First-principles data

Compound  Symmetry  System  lab value  Method  Remark  Result
Hf<sub>15</sub>AuC<sub>8</sub>N<sub>8</sub>  P1  -  -  r²SCAN  -  volume 12.2 Å³ per atom
VRu<sub>15</sub>B<sub>24</sub>  P3m1  -  -  r²SCAN  -  calculated band gap 0.00 eV
B1 calcium sulfide(100)  -  -  -  the study of adsorption in HSE06+D4 (starting from r2SCAN's structures)  -  adsorption energy of H by HSE06+D4 1.97 eV
BiInSe3  Cmc21  -  BiInSe3 (alloy, R-3m): band gap 0.85 eV (film, optical)  HSE  -  calculated least direct gap 1.73 eV; calculated band gap with spin-orbit coupling 1.02 eV
YRuIn<sub>5</sub>(102)  P4/mmm  -  -  r²SCAN  -  surface energy 1.02 J/m²
La4SnO8  C2/m  -  -  r2SCAN+U+rVV10  -  bulk modulus 121 GPa
Gd<sub>2</sub>Ni<sub>3</sub>Si  P6<sub>3</sub>/mmc  -  -  r²SCAN  the magnetic order is undecided  largest atomic moment 7.07 μB; magnetisation 0.00 T; size of the spin polarisation at Fermi level 0.00 %; lead of parallel spins over the best other order -3 meV per magnetic atom
HgCd<sub>4</sub>Te<sub>5</sub>  R3m  -  -  r2SCAN+rVV10  -  formation energy -0.44 eV per atom
Cs12FeIr3F28  Immm  -  -  r²SCAN  -  bulk modulus 22 GPa
Ca<sub>5</sub>Ni<sub>2</sub>Sb  I4/mcm  -  -  GGA-PBEsol  -  formation energy -0.39 eV per atom
CrTiTe<sub>4</sub>  C2/m  -  -  r2SCAN+rVV10  -  exfoliation energy 21.8 meV/Å²; exfoliation energy without the dispersion term 5.47 meV/Å²
rock salt strontium selenide  -  -  formation enthalpy -95 kcal/mol  HSE  -  formation energy -2.26 eV per atom
beta-thorium silicate  -  -  -  HSE  -  calculated band gap 6.92 eV
ScTi<sub>2</sub>N  Cmmm  neutral vacant nitrogen site (Va<sub>N</sub>)  -  r²SCAN  -  energy of a vacancy of the most electronegative element 4.60 eV; change of the net moment by a vacancy 0.00 μB
scheelite-type yttrium orthovanadate  I4<sub>1</sub>/a  cadmium at the yttrium position (Cd<sub>Y</sub>)  -  r2SCAN, against HSE06's band edges  -  defect's donor level, below the conduction-band bottom 3.62 eV; defect's acceptor level, above the valence-band top 0.78 eV; defect's deepest level, from the nearer band edge 0.78 eV
Ba<sub>15</sub>MoP<sub>48</sub>  P1  -  -  r2SCAN+rVV10  -  formation energy -0.75 eV per atom
KBe<sub>4</sub>P<sub>3</sub>  P4/mmm  -  -  DD-RSH-CAM  -  calculated excess of the least direct gap over the band gap by DD-RSH-CAM 0.34 eV
Ba<sub>4</sub>BiAsO  I4mm  -  -  r2SCAN+rVV10  -  net magnetic moment 0.00 μB per atom
Sr<sub>3</sub>Sc<sub>2</sub>O<sub>6</sub>  I4/mmm  -  -  r2SCAN+rVV10  -  density-of-states mass of the electrons 2.41 mₑ; density-of-states mass of the holes 2.42 mₑ; electrons' least distance to the next band, among the states near their edge 2.35 eV; electron mass in the lightest direction 0.88 mₑ; distance from the electrons' edge to the other spin's 0.00 eV; electrons' distance to the next band at their edge 2.48 eV
Sr<sub>2</sub>AlGe<sub>3</sub>(0001)  P3m1  -  -  r²SCAN  -  surface energy 0.80 J/m²
Mg<sub>3</sub>Ir<sub>5</sub>B<sub>2</sub>  P4/mbm  -  -  r²SCAN  -  volume 13.2 Å³ per atom
LiSrSb  Pnma  -  -  HSE06+D3  -  calculated band gap 1.05 eV
NbGe(210)  P2<sub>1</sub>3  -  -  r²SCAN  -  work function 4.41 eV
cubic BAs  F-43m  -  smallest direct gap 4.12 eV (298 K, ellipsometry), band gap 1.82 eV (zincblende)  HSE  -  calculated least direct gap 4.11 eV; calculated band gap with spin-orbit coupling 1.76 eV
Nb<sub>4</sub>MoSb<sub>4</sub>(110)  I4/m  -  -  r²SCAN  -  surface energy 0.71 J/m²
KLiTe<sub>2</sub>  Pnma  -  -  r2SCAN+rVV10  -  formation energy -0.94 eV per atom
Hf<sub>5</sub>Sn<sub>2</sub>  P-3m1  -  -  r²SCAN  -  bulk modulus 119 GPa
Ge<sub>3</sub>SeS<sub>2</sub>  P3m1  -  -  rev-vdW-DF2  -  formation energy -0.28 eV per atom
Ti<sub>7</sub>Ta<sub>8</sub>PtC<sub>16</sub>  P-1  -  -  r²SCAN  -  bulk modulus 293 GPa
Na<sub>2</sub>UGeO<sub>6</sub>  P4<sub>2</sub>/m  -  -  HSE  -  calculated band gap 4.45 eV
Mg<sub>3</sub>Ti<sub>9</sub>O<sub>20</sub>  Cm  -  -  r²SCAN  -  density 3.75 g/cm³; energy above competing phases 0 meV/atom; cohesive energy 6.52 eV/atom; states at Fermi level 0.19 per eV per atom
BiZrO<sub>4</sub>  P-1  -  -  an optimally tuned hybrid (PBE-based, with a spin-orbit correction)  -  calculated excess of the least direct gap over the band gap, by the optimally tuned hybrid 0.00 eV